DFT results

We ran DFT-PBEsol on Sn4PbS5 (I4/mmm) (-1% uniaxial strain parallel to [110]) and found that its length of lattice vector a is 4.063 Å, its c-axis lattice parameter is 28.90 Å, its density ρ is 5.865 g/cc, its average distance from each atom to its closest neighbor is 2.837 Å, its shortest S–neighbor distance in the first coordination shell is 2.824 Å and its longest S bond length in the first coordination shell is 2.962 Å. When unstrained Sn4PbS5 (montesite) is measured, the density is 5.66 g/cm³ (natural, massive; species status uncertain).

We ran rev-vdW-DF2 on Sn2WZrS4 (P-6m2) ((0001) in-plane biaxial strain of +0.75%) and found that its length of lattice vector a is 3.369 Å, its c-axis lattice parameter is 18.19 Å, its density ρ is 5.951 g/cc, its average distance from each atom to its closest neighbor is 2.531 Å, its shortest Zr–neighbor distance in the first coordination shell is 2.554 Å and its longest Zr bond length in the first coordination shell is 2.554 Å.

We ran DFT-r2SCAN on ZrLaNO2 (Pmma) and found that its length of lattice vector a is 5.995 Å, its b is 3.989 Å, its c-axis lattice parameter is 6.041 Å, its density ρ is 6.349 g/cc and its average distance from each atom to its closest neighbor is 2.157 Å.

When ReMo3S8 (Imm2) ((001) in-plane biaxial strain of +2%) is calculated with PBE+D3(BJ), the length of lattice vector a is 3.196 Å, the b is 24.58 Å, the c-axis lattice parameter is 5.422 Å, the density ρ is 5.696 g/cc, the average distance from each atom to its closest neighbor is 2.392 Å and the shortest Re–neighbor distance in the first coordination shell is 2.367 Å.

We ran DFT-PBEsol on CuAuTi2 (P4mm) and found that its length of lattice vector a is 3.189 Å, its c-axis lattice parameter is 5.926 Å, its density ρ is 9.814 g/cc and its average distance from each atom to its closest neighbor is 2.656 Å.

We ran DFT-PBE on phenacite-type Ge3N4 (+1.6% uniaxial strain parallel to [0001]) and found that its length of lattice vector a is 8.097 Å, its c-axis lattice parameter is 3.161 Å, its density ρ is 5.069 g/cc, its average distance from each atom to its closest neighbor is 1.855 Å, its shortest Ge–neighbor distance in the first coordination shell is 1.850 Å and its longest Ge bond length in the first coordination shell is 1.867 Å. As measured, unstrained Ge3N4 (rhombohedral, R-3) has a density of 5.25 g/cm³ (pycnometry). As measured, unstrained Ge3N4 (β, P63/m) has a = 8.038, c = 3.074 Å.

When Cu2LiNaSe2 (P4mm) is calculated with DFT-PBEsol, the length of lattice vector a is 3.914 Å, the c-axis lattice parameter is 6.778 Å, the density ρ is 5.038 g/cc and the average distance from each atom to its closest neighbor is 2.605 Å.

We ran DFT-PBEsol on W4Ti (C2/m) and found that its length of lattice vector a is 12.92 Å, its b is 4.443 Å, its c-axis lattice parameter is 2.746 Å, its density ρ is 16.67 g/cc, its average distance from each atom to its closest neighbor is 2.706 Å and its β (conventional cell) is 98.20 degrees.

We ran DFT (LDA) on zinc-blende GaP (F-43m) and found that its length of lattice vector a is 5.396 Å, its density ρ is 4.257 g/cc and its average distance from each atom to its closest neighbor is 2.337 Å. As measured, it has a = 5.45 Å (300 K) and a density of 4.1297 g/cm³ (single crystal, 300 K).

When NiCo3Fe4 (Im-3m) is calculated with DFT-PBE, the length of lattice vector a is 5.684 Å, the density ρ is 8.300 g/cc, the average distance from each atom to its closest neighbor is 2.461 Å, the shortest Fe–neighbor distance in the first coordination shell is 2.461 Å and the longest Fe bond length in the first coordination shell is 2.461 Å.

When Mo2STe3 (P3m1) ((0001) in-plane biaxial strain of -1%) is calculated with rev-vdW-DF2, the length of lattice vector a is 3.403 Å, the c-axis lattice parameter is 13.68 Å, the density ρ is 7.344 g/cc, the average distance from each atom to its closest neighbor is 2.626 Å, the shortest Mo–neighbor distance in the first coordination shell is 2.448 Å and the longest Mo bond length in the first coordination shell is 2.728 Å.

When Ni3Fe (Pmmn) (+1% biaxial strain in the (001) plane) is calculated with DFT-PBE, the length of lattice vector a is 4.099 Å, the b is 5.076 Å, the c-axis lattice parameter is 4.315 Å, the density ρ is 8.579 g/cc, the average distance from each atom to its closest neighbor is 2.496 Å and the shortest Ni–neighbor distance in the first coordination shell is 2.495 Å.

When Pt2GeSi (Pmc2_1) (-1.5% uniaxial strain parallel to [010]) is calculated with DFT-PBE, the length of lattice vector a is 3.715 Å, the b is 6.006 Å, the c-axis lattice parameter is 5.767 Å, the density ρ is 12.67 g/cc, the average distance from each atom to its closest neighbor is 2.449 Å and the shortest Ge–neighbor distance in the first coordination shell is 2.519 Å.

We ran DFT-PBEsol on TiMoN2 (P-6) and found that its length of lattice vector a is 5.060 Å, its c-axis lattice parameter is 5.530 Å, its density ρ is 6.982 g/cc, its average distance from each atom to its closest neighbor is 2.007 Å, its shortest N–neighbor distance in the first coordination shell is 1.966 Å and its longest N bond length in the first coordination shell is 2.093 Å.

When cubic TiPbO3 (Pm-3m) is calculated with DFT-PBEsol, the length of lattice vector a is 3.918 Å, the density ρ is 8.367 g/cc, the average distance from each atom to its closest neighbor is 2.121 Å, the shortest O–neighbor distance in the first coordination shell is 1.959 Å and the longest O bond length in the first coordination shell is 1.959 Å. Experiment gives it a = 3.97 Å (cubic). Experiment gives TiPbO3 (P4mm) a density of 7.78 g/cm³ (ceramic).

When SiSn (P-3m1) is calculated with DFT-PBE, the length of lattice vector a is 4.209 Å, the c-axis lattice parameter is 7.187 Å, the density ρ is 4.422 g/cc and the average distance from each atom to its closest neighbor is 2.568 Å.

We ran DFT-PBEsol on In2TeS (R-3m) (at 4 GPa) and found that its length of lattice vector a is 4.099 Å, its c-axis lattice parameter is 19.50 Å, its density ρ is 6.833 g/cc, its average distance from each atom to its closest neighbor is 2.823 Å, its shortest In–neighbor distance in the first coordination shell is 2.771 Å and its longest In bond length in the first coordination shell is 2.979 Å.

We ran DFT-PBE on PbCsClI2 (Pmmm) (under an applied pressure of 4 GPa) and found that its length of lattice vector a is 4.255 Å, its b is 5.446 Å, its c-axis lattice parameter is 8.218 Å, its density ρ is 5.488 g/cc, its average distance from each atom to its closest neighbor is 3.129 Å and its shortest Pb–neighbor distance in the first coordination shell is 2.723 Å.

We ran DFT-PBEsol on Cu6RhIr (P-6m2) (under an applied pressure of 8 GPa) and found that its length of lattice vector a is 5.116 Å, its c-axis lattice parameter is 4.138 Å, its density ρ is 11.97 g/cc, its average distance from each atom to its closest neighbor is 2.531 Å, its shortest Rh–neighbor distance in the first coordination shell is 2.556 Å and its longest Rh bond length in the first coordination shell is 2.558 Å.

We ran DFT-r2SCAN on Ti2BiNaO6 (R3) (-0.8% uniaxial strain parallel to [0001]) and found that its length of lattice vector a is 5.468 Å, its c-axis lattice parameter is 13.54 Å, its density ρ is 6.021 g/cc, its average distance from each atom to its closest neighbor is 1.966 Å, its shortest Na–neighbor distance in the first coordination shell is 2.441 Å and its longest Na bond length in the first coordination shell is 2.507 Å. When unstrained Na0.5Bi0.5TiO3 (alloy, rhombohedral perovskite, R3c) is measured, the density is 6.01 g/cm³ (ceramic, X-ray density, powder XRD Rietveld).

We ran DFT-PBEsol on LiCo2GaO4 (C2/m) (at 4 GPa) and found that its length of lattice vector a is 10.85 Å, its b is 2.798 Å, its c-axis lattice parameter is 5.043 Å, its density ρ is 5.912 g/cc, its average distance from each atom to its closest neighbor is 1.923 Å and its shortest Ga–neighbor distance in the first coordination shell is 2.095 Å.

We ran DFT-PBEsol on Na3F2Cl (Immm) (Imm2 atomic arrangement) and found that its length of lattice vector a is 3.475 Å, its b is 5.166 Å, its c-axis lattice parameter is 10.55 Å, its density ρ is 2.498 g/cc and its average distance from each atom to its closest neighbor is 2.354 Å.

We ran DFT-PBEsol on GeSnMgO3 (Pmm2) (under an applied pressure of 12 GPa) and found that its length of lattice vector a is 3.160 Å, its b is 14.13 Å, its c-axis lattice parameter is 3.194 Å, its density ρ is 6.139 g/cc, its average distance from each atom to its closest neighbor is 2.013 Å and its avg. NN distance at the Ge site (5 neighbors) is 2.267 Å.

We ran DFT-PBE on In3GaAs4 (Amm2) (at 2 GPa) and found that its length of lattice vector a is 4.246 Å, its b is 8.506 Å, its c-axis lattice parameter is 12.03 Å, its density ρ is 5.458 g/cc, its average distance from each atom to its closest neighbor is 2.559 Å and its shortest In–neighbor distance in the first coordination shell is 2.609 Å.

We ran DFT-r2SCAN on Al3Cu4 (C2/m) ((001) in-plane biaxial strain of +1%) and found that its length of lattice vector a is 8.574 Å, its b is 2.766 Å, its c-axis lattice parameter is 7.601 Å, its density ρ is 6.180 g/cc, its average distance from each atom to its closest neighbor is 2.549 Å and its shortest Cu–neighbor distance in the first coordination shell is 2.523 Å. Experimentally, unstrained Al3Cu4 (ζ) has a density of 5.6 g/cm³.

We ran PBE+D3(BJ) on AlCuI3Br (Cm) (under an applied pressure of 1.5 GPa) and found that its length of lattice vector a is 12.73 Å, its b is 3.852 Å, its c-axis lattice parameter is 6.855 Å, its density ρ is 5.540 g/cc, its average distance from each atom to its closest neighbor is 2.648 Å and its longest Cu bond length in the first coordination shell is 2.796 Å.

When PtRu5 (P-6m2) is calculated with DFT-PBEsol, the length of lattice vector a is 2.701 Å, the c-axis lattice parameter is 12.91 Å, the density ρ is 14.26 g/cc and the average distance from each atom to its closest neighbor is 2.613 Å.

We ran rev-vdW-DF2 on C (R-3m) ((0001) in-plane biaxial strain of -1%) and found that its length of lattice vector a is 2.441 Å, its c-axis lattice parameter is 20.49 Å, its density ρ is 2.264 g/cc, its average distance from each atom to its closest neighbor is 1.409 Å, its shortest C–neighbor distance in the first coordination shell is 1.409 Å and its longest C bond length in the first coordination shell is 1.409 Å. Experimentally, unstrained C (hexagonal diamond, P63/mmc) has a density of 3.51 g/cm³ (theoretical density).

We ran DFT-r2SCAN on Ru8Nb4TaTi3 (P4mm) (under an applied pressure of 4 GPa) and found that its length of lattice vector a is 3.044 Å, its c-axis lattice parameter is 25.97 Å, its density ρ is 10.38 g/cc, its average distance from each atom to its closest neighbor is 2.663 Å, its shortest Ru–neighbor distance in the first coordination shell is 2.600 Å and its longest Ru bond length in the first coordination shell is 3.364 Å.

We ran PBE+U on NiEuF4 (Cmc2_1) and found that its length of lattice vector a is 4.036 Å, its b is 14.67 Å and its c-axis lattice parameter is 5.694 Å.

We ran DFT-PBE on Au2Cs2Br5I (Fmm2) and found that its length of lattice vector a is 11.44 Å, its b is 11.87 Å, its c-axis lattice parameter is 11.37 Å, its density ρ is 5.104 g/cc and its average distance from each atom to its closest neighbor is 2.835 Å.

We ran DFT-PBE on Ag5PS4Cl2 (Amm2) ((010) in-plane biaxial strain of -0.8%) and found that its length of lattice vector a is 7.387 Å, its b is 11.32 Å, its c-axis lattice parameter is 6.302 Å, its density ρ is 4.851 g/cc, its average distance from each atom to its closest neighbor is 2.351 Å and its shortest Cl–neighbor distance in the first coordination shell is 2.614 Å. In experiments on Ag5PS4Cl2 (Amm2), a = 7.44, b = 11.17, c = 6.3 Å (single crystal, 296 K, single-crystal X-ray diffraction, on the paper's own axes).